hexagonal chromium(I) hydride
functional: BEEF-vdW
elastic modulus C33: 459 GPa
elastic modulus C44: 186 GPa
elastic modulus C66: 132 GPa

niningerite (magnesium monosulfide)
functional: LDA
elastic modulus C33: 164 GPa
elastic modulus C44: 57.0 GPa
elastic modulus C66: 57.0 GPa

brownmillerite-type Sr2Co2O5 in Ima2, No. 46
functional: r2SCANh
elastic modulus C33: 201 GPa
elastic modulus C44: 54.2 GPa
elastic modulus C66: 61.9 GPa

B2 MgAg in Pm-3m, No. 221
functional: vdW-DF3-opt2
elastic modulus C33: 86.7 GPa
elastic modulus C44: 50.2 GPa
elastic modulus C66: 50.2 GPa
lab value: C44 47.55 GPa (single crystal, 300 K, ultrasonic pulse-echo)

dioptase (CuSiO3·H2O)
functional: vdW-DF3-opt2
elastic modulus C33: 161 GPa
elastic modulus C44: 39.0 GPa
elastic modulus C66: 39.1 GPa

B1 barium monosulfide
functional: AM05
elastic modulus C33: 95.2 GPa
elastic modulus C44: 18.7 GPa
elastic modulus C66: 18.7 GPa

body-centered tetragonal niobium(IV) oxide in I4_1/a, No. 88
functional: PBE0
elastic modulus C33: 411 GPa
elastic modulus C44: 95.7 GPa
elastic modulus C66: 61.7 GPa
lab value: C33 388 GPa (single crystal, 293 K), C44 94 GPa (low-temperature phase (distorted rutile), at low temperature), C66 57 GPa (single crystal, 293 K)

perovskite NaOsO3
functional: optB86b-vdW
elastic modulus C33: 255 GPa
elastic modulus C44: 66.3 GPa
elastic modulus C66: 73.1 GPa

cubic platinum diarsenide (PtAs2) in Pa-3, No. 205
functional: r2SCAN+rVV10
elastic modulus C33: 342 GPa
elastic modulus C44: 82.3 GPa
elastic modulus C66: 82.3 GPa

alpha-beryllium dihydride
functional: r2SCAN
elastic modulus C33: 94.7 GPa
elastic modulus C44: 33.5 GPa
elastic modulus C66: 25.0 GPa

common salt (NaCl)
functional: r2SCAN+D4
elastic modulus C33: 61.7 GPa
elastic modulus C44: 13.8 GPa
elastic modulus C66: 13.8 GPa
lab value: C44 12.7 GPa (NaCl structure, 298 K, adiabatic), C66 12.8 GPa (single crystal)

2H-stannic sulfide
functional: SCAN
elastic modulus C33: 19.2 GPa
elastic modulus C44: 5.7 GPa
elastic modulus C66: 48.5 GPa
lab value: C33 39 GPa (2H (also labelled 1T), trigonal berndtite, single crystal, 295 K, rho*v_L^2 from time-domain Brillouin scattering velocity)

orthorhombic CeNiC2 in Amm2, No. 38
functional: OFR2
elastic modulus C33: 256 GPa
elastic modulus C44: 116 GPa
elastic modulus C66: 64.4 GPa

Bi4Si3O12 in I-43d
functional: vdW-DF3-opt2
elastic modulus C33: 145 GPa
elastic modulus C44: 50.0 GPa
elastic modulus C66: 50.0 GPa

ErPdBi in F-43m
functional: SCAN
elastic modulus C33: 156 GPa
elastic modulus C44: 49.8 GPa
elastic modulus C66: 49.8 GPa

wulfenite (lead molybdenum oxide) in I4_1/a, No. 88
functional: SCAN
elastic modulus C33: 98.9 GPa
elastic modulus C44: 27.2 GPa
elastic modulus C66: 41.4 GPa
lab value: C33 91.7 GPa (experiment of Coquin 1971), C44 26.7 GPa (single crystal), C66 33.7 GPa (single crystal)

cubic cobalt triantimonide (CoSb3) in Im-3, No. 204
functional: OFR2
elastic modulus C33: 206 GPa
elastic modulus C44: 56.1 GPa
elastic modulus C66: 56.1 GPa

monoclinic manganese tetraboride (MnB4) in P2_1/c, No. 14
functional: vdW-DF-cx
elastic modulus C33: 539 GPa
elastic modulus C44: 237 GPa
elastic modulus C66: 233 GPa

tetragonal lutetium nickel borocarbide (LuNi2B2C) in I4/mmm, No. 139
functional: rev-vdW-DF2
elastic modulus C33: 313 GPa
elastic modulus C44: 56.9 GPa
elastic modulus C66: 145 GPa
lab value: C33 306.8 GPa (77 K, ultrasonic phase method), C44 59.7 GPa (77 K, ultrasonic phase method), C66 157.1 GPa (77 K, ultrasonic phase method)

orthorhombic barium sulphate (BaSO4) in Pnma, No. 62
functional: vdW-DF3-opt2
elastic modulus C33: 113 GPa
elastic modulus C44: 6.5 GPa
elastic modulus C66: 26.4 GPa

filled skutterudite LaRu4Sb12
functional: vdW-DF2
elastic modulus C33: 138 GPa
elastic modulus C44: 31.2 GPa
elastic modulus C66: 31.2 GPa

Re2C in P63/mmc
functional: B3LYP
elastic modulus C33: 965 GPa
elastic modulus C44: 253 GPa
elastic modulus C66: 254 GPa

ilmenite iron titanium trioxide
functional: r2SCAN
elastic modulus C33: 259 GPa
elastic modulus C44: 54.8 GPa
elastic modulus C66: 89.4 GPa

cubic ceric oxide
functional: rVV10
elastic modulus C33: 323 GPa
elastic modulus C44: 52.1 GPa
elastic modulus C66: 52.1 GPa
lab value: C44 60 GPa (Brillouin scattering)